DFT results

zircon scandium vanadate by MS2 → V/N 11.9 Å^3/atom [lab value: volume 11.79 Å³/atom (296 K, diffraction)]
orthorhombic calcium zirconate [Pnma, #62] by MACE-MPA-0 (machine-learned potential) → V/N 13.4 Å^3/atom [lab value: volume 12.87 Å³/atom (diffraction)]
orthorhombic HgZnSn₂Sb₄ [Ama2, #40] by MACE-MPA-0 (machine-learned potential) → V/N 34.1 Å^3/atom
Cr3Zn [Cmmm] by r²SCAN → V/N 11.8 Å^3/atom